MACE-MPA-0 (machine-learned potential) gives Nb8AsP7 (C2) (+0.5% uniaxial strain along [100]) an energy relative to the unstrained cell of 0.408 meV/atom and a uniaxial stress, positive in tension of 1.652 GPa. DFT (PBEsol) gives D022 VAl3 (I4/mmm) a density of states within about 0.2 eV of the Fermi level of 0.211 states/eV per atom and a mean Fermi velocity of 2.149 10⁵ m/s. DFT (PBEsol) predicts that K3TaNb2O9 (potassium tantalum niobium oxide) (Cmmm) has a calculated smallest direct gap of 1.975 eV. vdW-DF-cx predicts that WSSe (Cm) (+1.5% uniaxial strain along [010]) has a calculated band gap of 0.88 eV. Measurements on WSSe (P3m1) find an optical gap of 1.9 eV (film, 1 layer, 0 K, photoluminescence).